Calculated properties

Experiment gives FeTe (P4/nmm) an ordered moment of 2.3 μB (for Fe, approximate). According to AM05, tetragonal ferrous telluride (space group P4/nmm, no. 129) has a spin moment of Fe of 1.65 μB.
As measured, Fe3Si (Fm-3m) has a Debye temperature of 477 K. At the vdW-DF2 level, cubic triiron silicide (space group Fm-3m, no. 225) shows a longitudinal speed of sound of 6.42 km/s, a transverse speed of sound of 3.29 km/s and a Debye temperature of 476 K.
As measured, Ba4B11O20F (Cmc21) has a volume of 12.04 Å³/atom (296 K, diffraction). According to HSE06 hybrid DFT, Ba4B11O20F (space group Cmc21) has a volume of 12.2 Å³/atom.
At the revPBE+D3 level, MnGeAs2 (space group I-42d) shows a lattice constant a of 5.729 Å and a lattice constant c of 10.812 Å.
Measurements on BaTi4O9 (Pmmn) find a band gap of 3.7 eV. According to r²SCAN0, orthorhombic BT4 (space group Pmmn, no. 59) has a calculated band gap of 5.59 eV.
Measurements on ZrC (Fm-3m) find a shear modulus of 162 GPa (298 K), a Young's modulus of 382 GPa (cubic, 293 K), a Poisson's ratio of 0.19 (cubic), a C11 of 472 GPa (rock salt, single crystal) and a C12 of 98.7 GPa (single crystal, 298 K, carbon-deficient, ZrC0.89 to ZrC0.94). At the B3LYP level, rock-salt ZrC (space group Fm-3m) shows an isotropic shear modulus of 171 GPa, an isotropic Young's modulus of 409 GPa, an isotropic Poisson's ratio of 0.195, an elastic constant C11 of 451 GPa, an elastic constant C12 of 110 GPa and an elastic constant C13 of 110 GPa.
When SnCaSiO5 (C2/c) is measured, the static permittivity is 11.4 (polycrystal, microwave dielectric measurement). According to revPBE, malayaite (SnCaSiO₅) has a static permittivity of 18.1.
At the DFT (PBEsol) level, orthorhombic tungsten(IV) telluride (space group Pmn2₁, no. 31) (remark: the same as without the splitting, since it is a metal in PBEsol) shows a highest phonon at Γ with LO-TO splitting of 237 cm⁻¹.